DFT results

Within r2SCAN, the (001) surface of ZrGeTe (P4/nmm) is found to have a workfunction of 4.77 eV.
Within PBEsol, PrP (Fm-3m) is found to have a heat of formation of -1.53 eV per atom.
BaKBN2 (Cmcm, no. 63) was studied in PBE, where its average volume per atom equals 19.3 Å3/atom.
a 2:1 mixed CH3/NH2 monolayer on +0.5% strained Ge(111) was studied in VASP (PBE) (remark: counted from the hydrogen-terminated face), where its induced surface stress equals -0.253 N/m.
Sb on Te's site in KYTe2 (R-3m) was studied in r²SCAN+rVV10, against HSE06's band edges, where its acceptor ionization energy equals 0.69 eV and its depth of the defect's deepest level from the nearer band edge equals 0.69 eV.
Within r2SCAN, Ir2MoSc3Si3 (Amm2, no. 38) is found to have an average volume per atom of 15.9 Å3/atom.
the Ga3InPAs3/GaAs heterostructure with a cation-first interface and −0.4% strain in GaAs was studied in HSE06 with PBE spin-orbit shift and PBE potential alignment (remark: positive if it keeps its carrier in the second material), where its conduction band offset (CBO) equals -0.124 eV.
Within r²SCAN+D4, HfSc2O4I2 (P-3m1, no. 164) is found to have a calculated bandgap of 1.88 eV.
Within optB88-vdW, SiTe (R3m) is found to have a heat of formation of 0.19 eV per atom.
calcium iodide (P-3m1, no. 164) was studied in DD-RSH-CAM with spin-orbit coupling, where its calculated bandgap difference (lowest direct − fundamental, DD-RSH-CAM) equals 0.60 eV.
4H-SiC, doped with 10^20.24 cm⁻³ Al, grown at 1700 °C with anion share 1 and 10^−1 bar of hydrogen, annealed at 1200 °C was studied in our DFT code (r²SCAN) (remark: hydrogen from H2 or its compound with the anion, whichever gives it the lower chemical potential; in holes, at the solubility limit), where its base-10 logarithm of the doping limit per cm³ equals 19.73.
fourfold-coordinated vacancy adjacent to Si in a 5 nm HfO2 film on 3.2 nm of SiO2 was studied in HSE06 defect levels and relaxation energies in a Poisson and trap-rate device model, where its memory window equals 4.33 V, its log₁₀(retention time/s) equals 8.34 and its log10 erase time (s) equals 0.356.
The (11-22) surface of AcInSi (P-6m2) was studied in r2SCAN (remark: perhaps lowered by a distortion), where its γ_surf equals 0.67 J/m².
Within r2SCAN, magnesium scandium sulfide thiospinel is found to have an average volume per atom of 21.6 Å3/atom. In the lab, it shows a volume of 21.43 Å³/atom (diffraction).
Within our DFT code (r²SCAN), CdTe, doped with 10^16.7 cm⁻³ Li, grown at 420 °C with anion share 0.6 is found to have a log₁₀(p/cm⁻³) of 16.69, an acceptor energy level of 0.0498 eV, a log₁₀ of the solute saturation concentration in cm⁻³ of 19.93 and a solute supersaturation Δμ of -0.609 eV.
The (001) face of Co2BaGe2 (I4/mmm, no. 139) (alternative termination, non-spin-polarized) was studied in r2SCAN, where its γ_surf equals 1.04 J/m².
The (101) face of AlPd2Sr2 (Fdd2, no. 43) was studied in r2SCAN, where its γ_surf equals 0.84 J/m².
WS2 grown at 900 °C (anion share 0) with Nb at a doping level of 10^20.28 cm⁻³ was studied in VASP (PBEsol with hybrid band edges), where its log₁₀(p/cm⁻³) equals 19.43 and its solute supersaturation Δμ equals 0.207 eV.
Sc3MgNi2Ag (P4/nmm) was studied in r2SCAN, where its average volume per atom equals 17.8 Å3/atom.
The (100) face of Y3La (Pm-3m, no. 221) was studied in PBE, where its γ_surf equals 0.88 J/m².
Within r2SCAN, InScO3 (R3c, no. 161) is found to have a ρ of 5.64 g cm⁻³, an energy relative to competing phases of 48 meV atom⁻¹ and an E_coh of 5.80 eV per atom.
Al2O3: α-Al2O3 with 2 N added and 1 O removed, in charge state −2, structure a189a6 was studied in r2SCAN, where its total energy change from the initial state equals 0.10 eV.
ZnBi2O4 (Pbcn, no. 60) was studied in r²SCAN+D4, where its ρ equals 8.09 g cm⁻³.
Within r2SCAN, τ-Ni23B6 is found to have a magnetic moment per atom of 0.00 μ_B/atom.
Within r²SCAN+rVV10, Cd2PdF6 (Cmce) is found to have a magnetic moment per atom of 0.00 μ_B/atom.
Ag(100)|MgO|MgO|NiO at +1.5% strain was studied in VASP (PBE+U), where its work function Φ equals 3.71 eV, its energy of ordering equals 42.3 meV and its W_sep equals 0.410 J/m².
Within r2SCAN, L12 Ga3Lu is found to have a magnetic moment per atom of 0.00 μ_B/atom.
RbAl(HPO3)2 (P-3m1) was studied in DD-r²SCANH with spin-orbit coupling, where its minimum direct energy gap less the fundamental gap with the dielectric-dependent hybrid DD-r²SCANH equals 0.00 eV.
Within r2SCAN, AgYSe2 (P2_12_12_1, no. 19) is found to have an average volume per atom of 24.9 Å3/atom.
Within PBEsol, the (111) diamond surface with 2/3 ML H and 1/3 ML Br coverage at a strain of −1.5% is found to have a grafting energy of 0.261 eV per site.
Interstitial H in ZnAl2Te4 (I-4) was studied in r²SCAN, against HSE06's band edges, where its donor ionization energy ΔED from the conduction band edge equals 1.39 eV, its Hi acceptor level above the VBM equals 1.13 eV and its depth of the defect's deepest level from the nearer band edge equals 1.13 eV.
The (112) face of Ni2B2O (I4/mmm, no. 139) (spin polarisation off) was studied in PBE, where its workfunction equals 4.67 eV.